Computed values

rigid-ion Morse (force field) run on ScAlO3 [R3c], (11-20) surface, 7.5 Å film finished: surface formation energy = 2.12 J/m^2
DFT-PBEsol run on orthorhombic BPC₂ [No. 17], (110) facet, 14.3 Å thick layer finished: electron affinity = 4.68 eV
DFT-PBEsol run on HfZr2TiO8 [Pmm2] (remark: doubtful: it includes the strain energy of another functional's geometry) finished: ΔH_mix relative to HfZr₃O₈ (P4̄m2) and HfTi₃O₈ (P4̄m2) = 24.53 meV per atom
DFT-PBEsol run on cubic manganese (Mn) [No. 225] (remark: doubtful) finished: cell volume per atom = 10.4 Å^3/atom [experimental value: Mn (I-43m): volume 12.21 Å³/atom (298 K, diffraction)]
DFT (LDA) run on trigonal InGaNSb [No. 156], (112̄0) facet, 7.8 Å thick layer finished: calculated energy gap = 0.20 eV
DFT-PBEsol run on orthorhombic Ge₃Si₅ [No. 38], neutral vacant silicon site (next to 4 Si), Ge-rich chemical potentials, 32 atoms per supercell, biaxial ε_∥ = +4.5% in (001) (remark: doubtful) finished: ΔE_f = 3.50 eV
vdW-DF run on rhombohedral intermetallic K₄PtPd [No. 166] finished: hole eff. mass (directional harmonic avg.) = 1.519 mₑ
r2SCAN+rVV10 run on GeBi2Te4 [R-3m], sheet, 1 layer finished: E_vac − E_VBM = 5.39 eV
MACE-MPA-0 (machine-learned potential) run on orthorhombic Ga₅P₄Sb [No. 44], (100) facet, 4.0 Å thick layer finished: surface formation energy = 0.55 J/m^2
DFT-PBEsol run on ZrTiO4 [Pmn21], (100) surface, 7.8 Å film finished: E_vac − E_VBM = 7.37 eV
DFT (r2SCAN) run on Co2NiSi6 [I4/mmm], (100) surface, 5.6 Å film finished: mean nearest-neighbor separation = 2.282 Å, height difference between the highest and lowest nuclei in the film = 3.757 Å, min. internuclear distance = 2.267 Å
PBE+D3(BJ) run on orthorhombic ZnSiN2 [Pna21], (100) surface, 13.2 Å film finished: electron affinity = 3.22 eV
MS2 run on wurtzite aluminum arsenide finished: cell volume per atom = 23.0 Å^3/atom [experimental value: AlAs (F-43m): volume 22.67 Å³/atom (diffraction)]
GW (G0W0@PBE) run on monoclinic WMo₃S₂Te₆ [No. 6] finished: calculated energy gap = 0.87 eV
PET-OMAD-S (machine-learned potential) run on HgTe [P3221], (10-10) surface, 11.0 Å film finished: surface formation energy = 0.25 J/m^2
PBEsol+D3 run on tetragonal Si₂C₃ [No. 119], neutral helium interstitial, 50-atom simulation cell, C-rich chemical potentials (remark: doubtful: it includes the strain energy of another functional's geometry) finished: ΔE_f = 3.06 eV
DFT (LDA) run on monoclinic potassium iron selenide KFeSe₂ [No. 15], (001) facet, 5.2 Å thick layer (remark: not the ground state) finished: total magnetic moment per atom = 0.70 Bohr magnetons per atom
LDA (VWN)+U run on rhombohedral NiClI [No. 160] finished: electron band mass = 1.69 mₑ
DFT-PBE run on sodium chromium selenide NaCrSe₂, (112̄0)-cut slab, around 8 Å in thickness, indices relative to the ordered structure's axes, outermost Na exchanged for Hg finished: mean nearest-neighbor separation = 2.602 Å, geometric thickness (center to center of the outermost atoms) = 8.337 Å, nearest-neighbor distance between a substituted site and the rest of the film = 3.682 Å
DFT-PBEsol run on orthorhombic TiVGe₂Si₂ [No. 22] finished: lowest zone-center optical phonon frequency (negative if imaginary) = 126.8 cm-1
DFT-PBE run on L12 PtNi3 [Pm-3m] finished: lattice constant a = 3.653 Å [experimental value: a = 3.646 Å (295 K)]
PBE+D3(BJ) run on trigonal Cd₂PCl [No. 156], (112̄0) facet, 8.6 Å thick layer (remark: doubtful: it includes the strain energy of another functional's geometry) finished: surface formation energy = 0.32 J/m^2
PBE+D4 run on hexagonal barium strontium chloride BaSr₂Cl₆ [No. 174] (remark: doubtful) finished: hole eff. mass (directional harmonic avg.) = 1.410 mₑ
PET-OMat-S+D3(BJ) (machine-learned potential) run on In3GaSe4 [P21/m] finished: B_0 = 29 GPa
DFT-PBEsol run on rhombohedral zinc gallium aluminum oxide Zn₂Ga₃AlO₈ [No. 166], neutral vacant oxygen site (next to 1 Al, 2 Ga and 1 Zn), cell size N_atoms = 28 finished: mean outward NN displacement Δr around the defect = -0.086 Å, max. displacement of host atoms = 0.341 Å
vdW-DF-C09 run on trigonal HfSTe [No. 156] finished: DOS within ~0.2 eV of E_F = 0.213 states/eV per atom, average Fermi velocity = 3.809 10⁵ m/s
DFT-PBEsol run on tetragonal Si₃C₂Ge [No. 119], (100) facet, 6.5 Å thick layer finished: surface formation energy = 1.38 J/m^2
DFT-PBEsol run on tetragonal beryllium zinc oxide BeZnO₂ [No. 122] finished: calculated minimum direct band gap = 2.552 eV
DFT (r2SCAN) run on PbHfO3 [Amm2] finished: cell volume per atom = 14.2 Å^3/atom [experimental value: PbHfO3 (Pbam): volume 14.10 Å³/atom (100 K, diffraction)]
EAM (force field) run on triclinic intermetallic W₁₂TaMo [No. 2] finished: transverse wave speed c_T in a polycrystalline solid = 2.832 km s⁻¹, Debye temperature from elastic constants = 373.2 K
DFT-PBEsol run on TlInBi2F8 [Cm] finished: electron band mass = 0.83 mₑ
RPBE run on rhombohedral gallium aluminum antimonide GaAlSb₂ [No. 160], (112̄0) facet, 4.4 Å thick layer finished: calculated minimum direct band gap = 1.416 eV